First-principles data

formula; space group; system; functional; remark; result; measured
Pb3ZrTi2O9; Cmmm; pressurized to 2.5 GPa; PBEsol; -; harmonic average of the effective mass of holes over crystal directions 0.448 mₑ; -
Al2PAs; Pmn2_1; -; HSE06@PBE; -; theoretical minimum direct band gap 2.035 eV; -
InGaAl2N4; Cm; -1.2% axial strain in the [010] direction; PBEsol; without LO-TO splitting; highest-frequency Γ mode without LO–TO splitting 722 cm⁻¹; -
Ru; -; pressurized to 6 GPa; r²SCAN; -; cell volume per atom 13 Å3/atom; Ru (P63/mmc) at ambient pressure: volume = 13.55 Å³/atom (diffraction)
WMoS2Se2; Pm; -; LDA; -; "average ε∞ 13.44; long-wavelength index of refraction (isotropic average) 3.666"; -
Ti4Pt3NiSi8; Pm; -; PET-OMat-S (machine-learned potential); -; bulk modulus 134 GPa; -
Hf3MoN2; Amm2; -; PBEsol; -; cell volume per atom 14 Å3/atom; -
Ni2AuSn; Cmcm; -1.2% (001) biaxial strain; PET-MAD-S 1.6 (machine-learned potential); -; cell volume per atom 14 Å3/atom; -
MoCo2Al; P4/mmm; -; SevenNet-0 (machine-learned potential); -; bulk modulus 139 GPa; -
Ba3ZrTi2O9; Pmm2; +1% axial strain in the [001] direction; r²SCAN; -; "a 4.070 angstrom; b 12.07 angstrom; c-axis lattice parameter 4.201 angstrom; theoretical density 5.977 g/cm3; mean NN distance 2.123 angstrom; distance from oxygen to the closest atom in its first coordination shell 1.823 angstrom"; -
AlB5P6; P-62m; -; PBE+D3(BJ); -; formation energy 0.1 eV atom⁻¹; -
Cu3PS4; Pc; -; LDA; doubtful: it includes the strain energy of another functional's geometry; total energy with respect to the Pmn21-ordered phase 131.0 meV per atom; -
TiVO4; Cmmm; +2% (001) biaxial strain; PBE; -; "spin polarisation near the Fermi level 99.24 %; maximum site-projected spin moment 0.974 μ_B; strain energy 8.020 meV per atom; mean in-plane normal stress in the tension-positive convention 6.312 GPa"; -
O3-NaScO2; R-3m; +1.5% biaxial strain in the (0001) plane; PBE; -; cell volume per atom 12 Å3/atom; unstrained NaScO2 (R-3m): volume = 11.77 Å³/atom (diffraction)
CrFe2B3; Amm2; -; PBE; -; net spin moment 0.6 μB/atom; -
Mn3Pt3SbP2; P-6; -; PBE; -; cell volume per atom 16 Å3/atom; -